First-principles data

crystal; symmetry; case; method; remark; result; observed
La5Pb3; P6_3/mcm, #193; -; SCAN; doubtful: it includes the strain energy of another functional's geometry; energy of formation -0.78 eV per atom; formation enthalpy -577 kJ/mol, or -0.748 eV/atom (300 K, direct isoperibol calorimetry)
MgCd2Mn3Te6; P4/mmm; at 1 GPa; DFT-LDA; -; "density of states within about 0.4 eV of the Fermi level 0.434 states/eV per atom; spin polarisation near the Fermi level -16.20 %; largest spin moment on one atom 4.425 μB"; -
AgHTa2O6; R3, #146; -; SevenNet-l3i5 (machine-learned potential); without LO-TO splitting; top optical phonon 1157 cm⁻¹; -
Fe5Co3PtNi; Amm2; +1% biaxial strain in the (001) plane; GGA-PBE; -; "density of states within about 0.2 eV of the Fermi level 0.934 states/eV per atom; spin polarisation near the Fermi level -54.73 %; largest spin moment on one atom 2.747 μB"; -
Fe3Co4Pt; Cmmm, #65; ε_[001] = -1.2%, uniaxial; AM05; -; net moment 1.88 μB per atom; -
YBa2NbO6; P4/mmm, #123; -; GGA-PBE; -; volume 15.5 Å³ per atom; YBa2NbO6 (Fm-3m): volume 14.99 Å³/atom (diffraction)
CoNiB; Ima2, #46; -; PET-OMat-S (machine-learned potential); -; bulk modulus 257 GPa; -
YMn6Al6; Immm, #71; -; GGA-PBE; -; largest spin moment on one atom 1.890 μB; -
Cs2Ba2Cl3Br3; Pmm2, #25; -; optB88-vdW; -; mean electron mass 0.43 electron masses; -
BiSbS3; P21/m; -; PBE+D3(BJ); -; "shear modulus (Hill average) 21.12 GPa; Young's modulus (Hill average) 52.16 GPa; Poisson's ratio (Hill average) 0.235"; -
TiS (titanium(II) sulfide); P6_3/mmc, #194; +2.25% isotropic strain within the (0001) plane; DFT-LDA; -; volume 14.3 Å³ per atom; unstrained TiS (P63/mmc): volume 15.18 Å³/atom (diffraction)
Sn2SSe3; P3m1, #156; at the lattice parameters of Mo2SSe3; PBE+D3(BJ); -; "mean distance to the nearest neighbour 2.694 Å; mean distance from the Sn site to its 6 nearest neighbours 2.786 Å"; -
CdZnO2; I4_1/amd, #141; -; GGA-PBEsol; doubtful; density of states within about 0.2 eV of the Fermi level 0.018 states/eV per atom; -
Lu2Si3N4O3; P-421m; on the lattice of La2Si3N4O3; GGA-PBE; -; "mean distance to the nearest neighbour 1.812 Å; mean distance from the Lu site to its 9 nearest neighbours 2.668 Å"; -
YSc5In2N8; R3m, #160; ε_[11-20] = +4.5%, uniaxial; r²SCAN; doubtful; energy relative to the unstrained cell 23.66 meV/atom; -
GaAlN2; P3m1; -; DFT-LDA; -; theoretical smallest direct gap 2.898 eV; -
InAlSb2; P-4m2, #115; [001]–[110] shear strain: +1.5%; DFT-LDA; -; lowest optical phonon at the zone centre (negative if imaginary) 47.49 cm⁻¹; -
Hg2Sn2SeTe3; P4/mmm; -; GGA-PBE; -; "density 7.703 g/cm³; mean distance to the nearest neighbour 3.055 Å; lattice constant a 4.345 Å; lattice constant c 12.56 Å; mean distance from the Hg site to its 6 nearest neighbours 3.097 Å"; -
WMoP3Sb; Cm; -; r²SCAN; -; volume 16.4 Å³ per atom; -
YScAlN3; P3m1, #156; -; GGA-PBEsol; doubtful: the gap is so narrow that the bands may be inverted; mean electron mass 0.27 electron masses; -
3R-gallium(II) selenide; -; -; rVV10; doubtful: it includes the strain energy of another functional's geometry; energy relative to the P-6m2 structure -0.70 meV/atom; -
Tl3I2Br; P-6m2, #187; -; GGA-PBE; -; theoretical smallest direct gap 2.010 eV; -
Mg2Cd2SSeTe2; Pmm2, #25; +0.5% isotropic strain within the (001) plane; r²SCAN; -; "longest distance from Mg to its first shell of neighbours 2.776 Å; strain normal to the (001) plane -0.736 %"; -
C11b niobium disilicide; I4/mmm, #139; +0.5% isotropic strain within the (001) plane; DFT-LDA; -; "lattice constant a 3.260 Å; lattice constant c 8.143 Å; density 5.720 g/cm³; mean distance to the nearest neighbour 2.671 Å; shortest distance from Nb to its first shell of neighbours 2.679 Å; longest distance from Nb to its first shell of neighbours 2.707 Å"; unstrained NbSi2 (hexagonal, P6222): density 5.69 g/cm³ (from X-rays)